Experimentally, NbSe2 (P63/mmc) has a plasma energy of 1.21 eV (along c, from the integrated optical conductivity, on a single crystal), a plasma energy of 2.71 eV (in the basal plane, conductivity sum rule to 8) and a plasma energy of 1.21 eV (along c, conductivity sum rule to 8). According to PBE+D3(BJ), 3R-niobium diselenide has a mean density of states in a window of roughly ±0.2 eV centred on EF of 0.870 states/eV per atom, a mean Fermi velocity ⟨vF⟩ of 2.613 10⁵ m/s, a Drude ħω_p (rms average over x, y and z) of 3.063 eV, an intraband plasma energy for polarisation parallel to the basal plane of 3.445 eV, an intraband plasma frequency ωp (E ∥ c) of 2.102 eV and a ρ × λ (directional average) of 15.91 10⁻¹⁶ Ω m². In experiments on MnTe (P63/mmc), the ordered moment is 5 μB (NiAs type, for Mn). According to LDA, α-manganese telluride has a mean density of states in a window of roughly ±0.2 eV centred on EF of 0.245 states/eV per atom, a mean Fermi velocity ⟨vF⟩ of 3.333 10⁵ m/s and a largest single-site spin moment (m_max) of 4.169 μB. According to LDA, NbTa2Se2Te4 [Cm] (ε_[001] = -1.5%, uniaxial) has a mean density of states in a window of roughly ±0.2 eV centred on EF of 0.363 states/eV per atom. At the PBE+D3(BJ) level, WNbS4 [Cm] (biaxial ε∥ = +1.2%, (100) plane) shows a mean density of states in a window of roughly ±0.2 eV centred on EF of 0.436 states/eV per atom, an E_strain of 3.963 meV/atom and an average in-plane normal stress (+ tensile, − compressive) of 3.098 GPa. According to r²SCAN, SrTaNb2C6 [Cm] (-1.2% biaxial strain in the (010) plane) has a mean density of states in a window of roughly ±0.2 eV centred on EF of 0.368 states/eV per atom. At the GGA-PBEsol level, Ga2RuMn [P4/mmm] shows a mean density of states in a window of roughly ±0.2 eV centred on EF of 0.565 states/eV per atom, a mean Fermi velocity ⟨vF⟩ of 3.789 10⁵ m/s, an electron spin polarization in an energy window around EF of -36.34 % and a largest single-site spin moment (m_max) of 2.496 μB. At the GGA-PBEsol level, AuHf2 [I4/mmm] shows a mean density of states in a window of roughly ±0.2 eV centred on EF of 0.368 states/eV per atom, a mean Fermi velocity ⟨vF⟩ of 4.957 10⁵ m/s, a Drude ħω_p (rms average over x, y and z) of 3.763 eV, an intraband plasma energy for polarisation parallel to the basal plane of 3.868 eV, an intraband plasma frequency ωp (E ∥ c) of 3.543 eV and a ρ × λ (directional average) of 19.55 10⁻¹⁶ Ω m². At the SCAN level, Ag2In2SnSb [P-4m2] shows a mean density of states in a window of roughly ±0.2 eV centred on EF of 0.348 states/eV per atom.